First-principles data

| Compound | Space group | Functional | Remark | Static dielectric constant ε0 | observed |
|---|---|---|---|---|---|
| half-Heusler ZrNiGe | F-43m | DFT-PBEsol | doubtful | 25 | - |
| Cu3Al2RhO6 | C2/m | DFT-PBEsol | - | 10 | - |
| BeZnSeTe | P3m1 | DFT-PBEsol | - | 9 | - |
| CaMgGe2O6 | R-3 | DFT-PBEsol | - | 9 | - |
| Li8SeS3 | Pm-3m | DFT-PBEsol | - | 8 | - |
| B4PN3 | Cm | DFT-PBEsol | - | 9 | - |
| B2NP | P-4m2 | DFT-PBEsol | doubtful | 10 | - |
| Cu3AlGa2O6 | C2/m | DFT-PBEsol | - | 10 | - |
| Cd2ZnSe3 | I-4m2 | DFT-PBEsol | doubtful | 12 | - |
| Rb4BrCl3 | Pm-3m | DFT-PBEsol | - | 6 | - |
| Li8TeO3 | Pm-3m | DFT-PBEsol | - | 93 | - |
| Zn4Te3Se | P-43m | DFT-PBEsol | doubtful | 11 | - |
| InScN2 | P3m1 | DFT-PBEsol | - | 13 | - |
| altaite (lead(II) telluride) | - | DFT-PBEsol | doubtful | 193 | static permittivity = 400 (Lyddane-Sachs-Teller relation with measured phonon frequencies) |
| MgZnF4 | I41md | DFT-PBEsol | - | 7 | - |
| Al4AsP3 | P-43m | DFT-PBEsol | doubtful | 11 | - |